Calculated properties

hexagonal C2 Mo1 Si1 (P6$_{3}$mc, No. 186) by DFT (PBEsol) -> electronic density of states near the Fermi level (within about 0.2 eV) 0.352 states/eV per atom, G$_{VRH}$ 102.5 GPa, VRH-averaged elastic modulus E 266.6 GPa, single-crystal elastic constant C11 377.9 GPa, single-crystal elastic constant C12 154.1 GPa, single-crystal elastic constant C13 124.0 GPa
alpha-quartz silicon dioxide (P3$_{1}$21, No. 152), uniaxial [0001] strain of +1.2% by non-SCC DFTB (tight binding) -> average volume per atom 12.4 Å3/atom; vs measured: unstrained SiO2 (P3221): volume 12.55 Å³/atom (diffraction)
chalcopyrite-type LiPN$_{2}$, under 5 GPa by DFT (r2SCAN) -> calculated band gap 4.31 eV
rock-salt lead(II) selenide (Fm-3m, No. 225) by GW (G0W0@PBE) -> calculated band gap 0.56 eV; vs measured: band gap 0.28 eV (300 K)
tetragonal ordered Ge$_{0.5}$Si$_{0.5}$C (P-4m2, No. 115), uniaxial [001] strain of +0.5% by DFT (PBEsol) -> a 3.151 Å, c 4.475 Å, density 4.662 g/cm³, mean nearest-neighbour (NN) spacing 1.916 Å, distance from carbon to the closest atom in its first coordination shell 1.898 Å, longest C bond length in the first coordination shell 1.968 Å
L12 Ni$_{3}$Ge (Pm-3m, No. 221), uniaxial [111] strain of +2.4% by MACE-MPA-0 (machine-learned potential) -> E$_{strain}$ 5.239 meV/atom, longitudinal stress in uniaxial tension (+) or compression (−) 6.038 GPa
HfSiC2 (P-4m2) by DFT (PBEsol) (remark: without LO-TO splitting) -> highest phonon wavenumber at q = 0 (without LO–TO splitting) 745 cm^-1
L21 HfNi$_{2}$Al by r2SCAN+rVV10 -> electronic density of states near the Fermi level (within about 0.2 eV) 0.677 states/eV per atom, avg. Fermi velocity v$_{F}$ 4.071 10⁵ m/s